Computed values

[BEEF-vdW] Y5Si3 (P63/mcm): formation energy = -0.72 eV per atom
[HSE06+D3] chalcopyrite copper gallium telluride: elastic constant C33 = 84.7 GPa, elastic constant C44 = 38.3 GPa, elastic constant C66 = 38.3 GPa
[MS2] B2 TiCo (Pm-3m): bulk modulus = 168 GPa; vs expt.: bulk modulus 154 GPa
[r2SCAN0] 3C-SiC (F-43m): volume = 10.2 Å³ per atom; vs expt.: volume 10.35 Å³/atom (diffraction)
[r2SCANh] Ba2B6O9(OH)4 (P21): formation energy = -2.46 eV per atom
[PBE0] Sr2CaWO6 (P21/c), based on the r2SCAN crystal structure: computed least direct gap = 5.46 eV; vs expt.: optical gap 3.6 eV (at room temperature, from the onset of optical absorption)
[revPBE+D3] perovskite potassium cobalt trifluoride (Pm-3m) (remark: of the electrons alone, at long wavelengths): refractive index = 1.71, birefringence = 0.000; vs expt.: refractive index 1.475 (at 589 nm)
[r2SCAN] strontium digermanide (P-3m1): lattice constant a = 4.127 Å, lattice constant c = 5.167 Å; vs expt.: a = 4.104, c = 5.165 Å (diffraction)
[r2SCAN+D4, Reuss's bound, as under hydrostatic pressure] NaNO2 (Imm2): bulk modulus = 30 GPa; vs expt.: bulk modulus 21.9 GPa (single crystal, X-ray diffraction in a diamond anvil cell)
[vdW-DF2] α-KHF2 (I4/mcm): lattice constant a = 5.717 Å, lattice constant c = 6.817 Å; vs expt.: a = 5.681, c = 6.824 Å (tetragonal)
[r2SCAN+D3] lithium metasilicate (Cmc21): lattice constant a = 9.297 Å, lattice constant b = 5.327 Å, lattice constant c = 4.636 Å; vs expt.: a = 9.394, b = 5.404, c = 4.649 Å (298 K, diffraction, on the paper's own axes)
[r2SCAN+D4] delafossite cuprous chromite (remark: with HSE06's ε∞): highest phonon at Γ with LO-TO splitting = 778 cm⁻¹
[HSE06] chalcopyrite cadmium silicon arsenide (I-42d): computed band gap = 1.43 eV; vs expt.: band gap 1.6 eV (chalcopyrite, 298 K)
[LDA] metallic rhodium: bulk modulus = 319 GPa; vs expt.: bulk modulus 269 GPa
[r2SCAN] bcc cesium: volume = 123.6 Å³ per atom; vs expt.: volume 110.45 Å³/atom (5 K, diffraction)
[optB88-vdW] kesterite CZGS (I-4): volume = 19.1 Å³ per atom
[r2SCAN+rVV10, harmonic] tetragonal bismuthyl bromide: highest phonon at Γ with LO-TO splitting = 526 cm⁻¹
[LAK] potassium lead chloride (P21/c) (remark: without LO-TO splitting): highest zone-center phonon = 214 cm⁻¹
[r2SCAN+D3] calcium iodide (P-3m1): lattice constant a = 4.475 Å, lattice constant c = 7.000 Å; vs expt.: a = 4.48 Å (CdI2 type)
[r2SCAN+D3] spinel zinc chromite (remark: the highest polar mode's): TO phonon at Γ = 616 cm⁻¹
[r2SCAN+D3] Na3Sn2ClF6 (R-3c): volume = 16.4 Å³ per atom
[vdW-DF-cx] monoclinic thallium gallium diselenide (C2/c) (remark: it relaxed far from the starting structure): lattice constant a = 10.754 Å, lattice constant b = 10.751 Å, lattice constant c = 15.587 Å, cell angle β = 103.82 degrees; vs expt.: a = 10.772, b = 10.771, c = 15.636 Å (monoclinic layered, literature crystal structure, on the paper's own axes)
[vdW-DF-cx] defect chalcopyrite HgIn2Te4 (I-4): formation energy = -0.22 eV per atom
[r2SCAN-L] delta-tantalum mononitride (Fm-3m): formation energy = -0.88 eV per atom; vs expt.: TaN (hexagonal): formation enthalpy -251 kJ/mol (298 K)
[PBE+U] siderite (ferrous carbonate) (R-3c) (remark: of the electrons alone, at long wavelengths): refractive index = 1.86, birefringence = 0.267; vs expt.: refractive index 1.79 (siderite, at 589 nm, mean of principal indices), size of the birefringence 0.242 (siderite, at 589 nm)
[revPBE+D3] cesium triborate (P212121): volume = 14.0 Å³ per atom; vs expt.: volume 13.35 Å³/atom (diffraction)
[r2SCAN0] rock-salt sodium bromide (Fm-3m): Debye temperature = 227 K; vs expt.: Debye temperature 225 K (measured at about half the Debye temperature)
[LDA] neodymium orthophosphate (P21/c) (remark: 4f levels left out): computed least direct gap = 5.91 eV
[revPBE+D3] rock-salt sodium iodide: electronic permittivity = 3.41; vs expt.: electronic permittivity 2.91 (rock-salt, square of optical refractive index)
[HISS] iron trigallide (P42/mnm), based on the r2SCAN crystal structure: computed least direct gap = 1.63 eV
[vdW-DF2] aluminum antimonide: formation energy = -0.35 eV per atom; vs expt.: formation enthalpy -50.2 kJ/mol (cubic, 298 K)
[r2SCANh] OsAl2 (I4/mmm): computed least direct gap = 2.02 eV